According to r2SCAN+rVV10, Ba2Ge (space group Pnma, orthorhombic) has a mass density of 5.05 g/cm³, a formation energy with respect to competing phases of -67 meV/atom and a crystal binding energy relative to isolated atoms of 3.50 eV/atom.
At the Boltzmann equation in PET-MAD (on a structure that the potential relaxed and DFT didn't) level, Ba5Te4Se (space group I4/m, tetragonal) (temperature: 300) shows an orientationally averaged κph at T = 300 K from the BTE with MLIP force constants of 3.70 W/m·K, a BTE-calculated κ_latt in the direction of easiest heat flow at 300 K (ML interatomic potential) of 3.90 W/m·K, a lowest directional lattice thermal conductivity at 300 K from the Boltzmann transport equation with a machine-learning interatomic potential of 3.60 W/m·K, a ratio of maximum to minimum directional lattice thermal conductivity at 300 K from the Boltzmann transport equation with a machine learning interatomic potential of 1.07, a mean lattice contribution to the thermal conductivity at 300 K with all elements monoisotopic (Boltzmann equation, machine-learnt potential) of 3.80 W/m·K and a mean frequency-normalised phonon linewidth at 300 K from MLIP-based Boltzmann transport of 1.5 %.
According to HSE06 hybrid DFT, enargite-type copper selenophosphate has a computed direct band gap of 1.07 eV. In the lab, Cu3PSe4 (Pmn21) shows a band gap of 1.35 eV (optical band gap).
At the GGA-PBE level, Sc3V2Ga4 (space group P6_3/mcm, hexagonal) shows a largest atomic magnetic moment of 1.86 μ_B, a volume magnetization μ0M of 0.00 T, an absolute DOS spin polarization at EF of 0.0 % and an energy by which FM order is favored over the best competing order of -128 meV per magnetic atom.
According to GGA-PBE, Nd4O4BrCl3 (space group P4mm, tetragonal) has a mass density of 5.87 g/cm³ and a formation energy with respect to competing phases of 10 meV/atom.
According to r2SCAN meta-GGA, sodium tetrahydroborate (space group Ama2, orthorhombic) has an atomic volume of 10.1 Å³ per atom.
According to HSE06 hybrid DFT, AgCl2 (space group P42/m) has a computed direct band gap of 1.72 eV and a mass density of 3.07 g/cm³.
According to r2SCAN meta-GGA, Ba3GeSi2O9 (space group P1, triclinic) has a formation energy from the elements of -2.96 eV/atom.
According to r2SCAN meta-GGA, Li8Sn (space group I4/mmm, tetragonal) has a mass density of 1.65 g/cm³, a crystal binding energy relative to isolated atoms of 1.94 eV/atom and a N(EF) of 0.30 per eV per atom.
At the DD-r2SCANH with spin-orbit coupling level, sulvanite-type copper tantalum selenide shows a computed bandgap of 2.66 eV. Experiment gives Cu3TaSe4 (P-43m) a band gap of 2.43 eV (powder, optical absorption).
According to r2SCAN meta-GGA, RbFeCr2O8 (space group C2/m, monoclinic) has a computed bandgap of 1.68 eV.
At the r2SCAN meta-GGA level, γ-ferrous orthosilicate shows an atomic volume of 9.8 Å³ per atom. Experiment gives Fe2SiO4 (Fd-3m) a volume of 9.98 Å³/atom (293 K, diffraction).
At the HSE06 hybrid DFT level, MgGa2Te2Cl2 (space group P3m1, trigonal) shows a computed direct band gap of 2.79 eV.
At the r2SCAN+rVV10 level, KNaMn2O4 (space group C2/m, monoclinic) shows a formation energy from the elements of -2.06 eV/atom.
At the r2SCAN meta-GGA level, Cs2ZrWN4 (space group I-4, tetragonal) shows an atomic volume of 21.6 Å³ per atom.
At the r2SCAN+U level, Sr2CrRuO6 (space group Pmma) shows a largest atomic magnetic moment of 2.25 μ_B, a volume magnetization μ0M of 0.00 T and an energy by which FM order is favored over the best competing order of -204 meV per magnetic atom.
At the r2SCAN meta-GGA level, calcium chloride (space group R-3m, rhombohedral) shows a formation energy from the elements of -2.72 eV/atom. In the lab, CaCl2 (Pnnm) shows a formation enthalpy of -795.4 kJ/mol (298 K).
According to r2SCAN meta-GGA, YIrAl (space group Pnma, orthorhombic) has an atomic volume of 19.1 Å³ per atom.
At the r2SCAN+rVV10 level, CoTiTe2 (space group Cmce, orthorhombic) shows a mass density of 6.65 g/cm³, a formation energy with respect to competing phases of 72 meV/atom, a crystal binding energy relative to isolated atoms of 4.28 eV/atom and a N(EF) of 0.22 per eV per atom.
According to QSGW, RbKO (space group P4/nmm) has a computed bandgap of 5.64 eV.
According to r2SCAN+rVV10, KNaSc2Te4 (space group R-3m, rhombohedral) has a formation energy from the elements of -1.45 eV/atom.
According to PBEsol+DMFT at 600 K, paramagnetic, Ra2CrWO6 (space group I4/mmm, tetragonal) (double counting: following, kelvin: 600) has a DMFT spectral gap in the paramagnetic state of 2.2 eV, a largest long-lived local moment of the paramagnet along a single axis from dynamical mean-field theory of 3.9 μ_B and a largest single-axis instantaneous local moment from dynamical mean-field theory of 3.92 μ_B.
At the r2SCAN meta-GGA level, La4Ti3O12 (space group R-3, rhombohedral) shows an elastic shear modulus of 78 GPa and a Young's modulus of 202 GPa.
According to r2SCAN meta-GGA, AcCu3Mn4O12 (space group Im-3, cubic) has a magnetic moment of 0.50 μB/atom.